According to GW (G0W0@PBE), SnPtS4 in P2/m has a theoretical direct gap E_g,dir of 1.840 eV. At the HSE06@PBE level, trigonal ordered Cd0.25Zn0.75S0.5Se0.5 in P3m1 (with the lattice vectors of MgZn3S2Se2) shows a theoretical direct gap E_g,dir of 1.709 eV. In the lab, SiO2 (P42/mnm) shows an optical gap of 8.75 eV (single crystal, 290 K, optical absorption threshold). According to PBE+D3(BJ), α-quartz SiO2 in P3221 has a theoretical direct gap E_g,dir of 7.058 eV. According to RPBE+U, monoclinic ordered Mg0.75Cd0.25GeO2 in Pm has a theoretical direct gap E_g,dir of 1.452 eV. At the HSE06@PBE level, monoclinic ZrHfSiO6 in P2 (at 1.5 gigapascals) shows a theoretical direct gap E_g,dir of 6.497 eV. In experiments on unstrained YNbO4 (monoclinic fergusonite, C2/c), the band gap is 4.55 eV (powder, UV-vis diffuse reflectance). According to GGA-PBEsol, monoclinic YNbO4 in P2/c ((010) biaxial strain, ε_∥ = +1.5%, ε_⊥ = 0) has a theoretical direct gap E_g,dir of 3.639 eV. According to vdW-DF, rhombohedral MgBi2TiO6 in R-3 (under biaxial strain of +3% in the (0001) plane) has a theoretical direct gap E_g,dir of 2.333 eV. At the PBE+D4 level, monoclinic ordered In0.5Ga0.5AlO3 in Cm (under biaxial strain of -3% in the (100) plane) shows a theoretical direct gap E_g,dir of 2.767 eV. At the HSE06 level, CaSnS2 in R-3m shows a theoretical direct gap E_g,dir of 1.778 eV. At the GW (G0W0@PBE) level, tetragonal ordered Hf0.5Zr0.5O2 in P-4m2 shows a theoretical direct gap E_g,dir of 6.015 eV. According to HSE06@PBE, monoclinic ordered Mg0.375Cd0.125Zn0.5O in Pm has a theoretical direct gap E_g,dir of 3.023 eV. At the r²SCAN level, trigonal ordered Sn0.5Si0.5O2 in P321 shows a theoretical direct gap E_g,dir of 2.999 eV. Measurements on MgCl2 (R-3m) find a band gap of 9.2 eV. At the RPBE level, MgCl2 in P42/mnm shows a theoretical direct gap E_g,dir of 4.723 eV. At the PBE0 level, trigonal HfSSe in P3m1 (under biaxial strain of -1.5% in the (0001) plane) shows a theoretical direct gap E_g,dir of 2.902 eV. At the HSE06@PBE level, trigonal Hf2SnS6 in P-3m1 shows a theoretical direct gap E_g,dir of 2.502 eV. According to HSE06@PBE, AgNCO in R3m has a theoretical direct gap E_g,dir of 3.250 eV. At the LDA level, rhombohedral ordered InAl0.5Ga0.5O3 in R3 shows a theoretical direct gap E_g,dir of 2.125 eV. At the GW (G0W0@PBE) level, hexagonal MoSeTe in P-6m2 (remark: doubtful) shows a theoretical direct gap E_g,dir of 1.279 eV. According to GW (G0W0@PBE), CaPbTi2O6 in P4mm has a theoretical direct gap E_g,dir of 3.751 eV. As measured, HfO2 (phase not stated) at ambient pressure has a smallest direct gap of 5.9 eV. According to GW (G0W0@PBE), t-HfO2 (at 5 gigapascals) has a theoretical direct gap E_g,dir of 6.395 eV. According to r2SCANh, rhombohedral Sr2BN2Br in R-3m ((0001) biaxial strain, ε_∥ = -3%, ε_⊥ = 0) has a theoretical direct gap E_g,dir of 4.414 eV. Experiment gives AgNbO3 (Pbcm) an optical gap of 2.8 eV (roughly, at an unstated temperature, by optical absorption, on a polycrystal). According to HSE06@PBE, rhombohedral AgNbO3 in R-3 has a theoretical direct gap E_g,dir of 4.164 eV. At the r2SCANh level, orthorhombic ordered PbHf0.5Ti0.5O3 in Pmm2 (uniaxially strained by -0.75% along [010]) shows a theoretical direct gap E_g,dir of 3.537 eV. At the GGA-PBE level, LaSbO4 in Cmc21 shows a theoretical direct gap E_g,dir of 2.321 eV.